Computed values

| compound | symmetry | case | experimental value | method | result |
|---|---|---|---|---|---|
| orthorhombic CuAgMg | Imma | - | - | DFT-PBEsol | unit cell dimension a 4.970 Å; b-axis length 5.457 Å; lattice constant c 7.219 Å; mass per unit volume 6.640 g/cc; mean nearest-neighbour (NN) spacing 2.667 Å |
| orthorhombic NbTiGe₂Si₂ | F222 | ε_[010] = +2%, uniaxial | - | DFT-PBEsol | unit cell dimension a 4.879 Å; b-axis length 8.598 Å; lattice constant c 8.653 Å; mass per unit volume 6.262 g/cc; mean nearest-neighbour (NN) spacing 2.569 Å; shortest Ge nearest-neighbour distance 2.553 Å |
| orthorhombic WNbTa₂O₈ | Imm2 | +0.8% (001) biaxial strain | - | DFT-PBEsol | unit cell dimension a 7.009 Å; b-axis length 7.012 Å; lattice constant c 5.665 Å; mass per unit volume 9.145 g/cc; mean nearest-neighbour (NN) spacing 2.003 Å; shortest O nearest-neighbour distance 1.977 Å |
| tetragonal RuSmSi | P4/nmm | +0.8% (001) biaxial strain | unstrained RuSmSi (P4/nmm): a = 4.183, c = 6.686 Å (diffraction) | DFT-PBEsol | unit cell dimension a 4.237 Å; lattice constant c 6.628 Å; mass per unit volume 7.801 g/cc; mean nearest-neighbour (NN) spacing 2.620 Å; shortest Ru nearest-neighbour distance 2.406 Å; largest Ru–ligand distance in the first coordination shell 2.406 Å |
| orthorhombic MoWO₆ | Cmm2 | ε_[100] = +1%, uniaxial | - | DFT-PBE | unit cell dimension a 10.91 Å; b-axis length 10.82 Å; lattice constant c 3.917 Å; mass per unit volume 5.396 g/cc; mean nearest-neighbour (NN) spacing 1.786 Å; shortest O nearest-neighbour distance 1.742 Å |
| ScAl2P3 | P-6m2 | - | - | DFT-PBE | unit cell dimension a 3.626 Å; lattice constant c 9.041 Å; mass per unit volume 3.095 g/cc; mean nearest-neighbour (NN) spacing 2.548 Å |
| monoclinic GeSi₅N₈ | Pm | ε_[100] = -0.8%, uniaxial | - | DFT-PBE | unit cell dimension a 7.656 Å; b-axis length 2.958 Å; lattice constant c 7.746 Å; mass per unit volume 3.537 g/cc; mean nearest-neighbour (NN) spacing 1.748 Å; shortest Si nearest-neighbour distance 1.725 Å |
| Ti2CN | R-3m | - | - | DFT (LDA) | unit cell dimension a 2.980 Å; lattice constant c 14.63 Å; mass per unit volume 5.388 g/cc; mean nearest-neighbour (NN) spacing 2.108 Å; shortest N nearest-neighbour distance 2.112 Å; largest N–ligand distance in the first coordination shell 2.112 Å |
| orthorhombic Zn₄S₂SeTe | Pmm2 | - | - | DFT-PBEsol | unit cell dimension a 3.980 Å; b-axis length 3.981 Å; lattice constant c 11.13 Å; mass per unit volume 5.012 g/cc; mean nearest-neighbour (NN) spacing 2.403 Å; shortest Se nearest-neighbour distance 2.439 Å |
| orthorhombic GeSi₃ | Fmm2 | ε_[001] = -1%, uniaxial | - | DFT-PBEsol | unit cell dimension a 3.890 Å; b-axis length 9.499 Å; lattice constant c 9.470 Å; mass per unit volume 2.978 g/cc; mean nearest-neighbour (NN) spacing 2.363 Å; shortest Ge nearest-neighbour distance 2.383 Å |
| La3Al3N2O6 | Cm | +1.2% uniaxial strain along [001] | - | DFT-PBEsol | unit cell dimension a 12.17 Å; b-axis length 5.832 Å; lattice constant c 7.243 Å; mass per unit volume 4.923 g/cc; mean nearest-neighbour (NN) spacing 1.917 Å; shortest Al nearest-neighbour distance 1.687 Å |
| monoclinic WTaZrSi₆ | P2 | ε_[010] = -1.5%, uniaxial | - | DFT-PBEsol | unit cell dimension a 4.774 Å; b-axis length 6.484 Å; lattice constant c 4.800 Å; mass per unit volume 8.005 g/cc; mean nearest-neighbour (NN) spacing 2.533 Å; shortest W nearest-neighbour distance 2.542 Å |
| Mn5SbO12 | C2/m | +1.2% biaxial strain in the (001) plane | - | PBE+D3(BJ) | unit cell dimension a 5.159 Å; b-axis length 8.936 Å; lattice constant c 9.135 Å; mass per unit volume 4.725 g/cc; mean nearest-neighbour (NN) spacing 1.952 Å; shortest O nearest-neighbour distance 1.944 Å |
| trigonal W₂ReO₉ | P3̄m1 | ε_[112̄0] = -1%, uniaxial | - | DFT (LDA) | unit cell dimension a 5.339 Å; lattice constant c 6.570 Å; mass per unit volume 7.191 g/cc; mean nearest-neighbour (NN) spacing 1.875 Å; shortest Re nearest-neighbour distance 1.869 Å; largest Re–ligand distance in the first coordination shell 1.871 Å |
| simple cubic antimony | - | - | a = 3.16 Å (diffraction); Sb (α, R-3m): density 6.68 g/cm³ | DFT-PBEsol | unit cell dimension a 3.063 Å; mass per unit volume 7.033 g/cc; mean nearest-neighbour (NN) spacing 3.063 Å; shortest Sb nearest-neighbour distance 3.063 Å; largest Sb–ligand distance in the first coordination shell 3.063 Å |
| rhombohedral Ti₂ZrHf₂N₅ | R3m | -0.75% (0001) biaxial strain | - | DFT (LDA) | unit cell dimension a 3.069 Å; lattice constant c 38.02 Å; mass per unit volume 9.865 g/cc; mean nearest-neighbour (NN) spacing 2.163 Å; shortest Hf nearest-neighbour distance 2.192 Å; largest Hf–ligand distance in the first coordination shell 2.218 Å |
| orthorhombic VTiSi₂ | Cmmm | - | - | DFT-PBE | unit cell dimension a 3.480 Å; b-axis length 4.270 Å; lattice constant c 7.470 Å; mass per unit volume 4.637 g/cc; mean nearest-neighbour (NN) spacing 2.527 Å |
| Pd2NiB3 | Cmcm | +2% uniaxial strain along [010] | - | DFT-PBEsol | unit cell dimension a 3.155 Å; b-axis length 23.64 Å; lattice constant c 3.038 Å; mass per unit volume 8.910 g/cc; mean nearest-neighbour (NN) spacing 1.999 Å; shortest B nearest-neighbour distance 1.746 Å |
| tetragonal Cd₂Mg₅O₇ | I4/mmm | +1.5% (001) biaxial strain | - | DFT-PBE | unit cell dimension a 3.205 Å; lattice constant c 30.63 Å; mass per unit volume 4.838 g/cc; mean nearest-neighbour (NN) spacing 2.112 Å; shortest Cd nearest-neighbour distance 2.266 Å; largest Cd–ligand distance in the first coordination shell 2.321 Å |
| Sr4IrMnO8 | P4/mmm | - | - | PBE+U | unit cell dimension a 3.915 Å; lattice constant c 12.71 Å |
| W2MoGeSi5 | Cm | - | - | DFT-PBE | unit cell dimension a 8.581 Å; b-axis length 3.245 Å; lattice constant c 9.746 Å; mass per unit volume 8.947 g/cc; mean nearest-neighbour (NN) spacing 2.618 Å; conventional unit-cell parameter β 112.3 deg |
| Al2B2N3As | Pmm2 | at 2 GPa | - | rVV10 | unit cell dimension a 3.028 Å; b-axis length 6.680 Å; lattice constant c 5.320 Å; mass per unit volume 2.971 g/cc; mean nearest-neighbour (NN) spacing 1.693 Å; shortest As nearest-neighbour distance 1.919 Å |
| monoclinic Co₄BaAs₆ | C2/c | - | - | DFT-PBE | unit cell dimension a 8.523 Å; b-axis length 8.130 Å; lattice constant c 11.20 Å; conventional unit-cell parameter β 97.80 deg |
| tetragonal Ti₃Gd₂Rb₂O₁₀ | I4/mmm | - | - | PBE+U | unit cell dimension a 3.897 Å; lattice constant c 30.72 Å |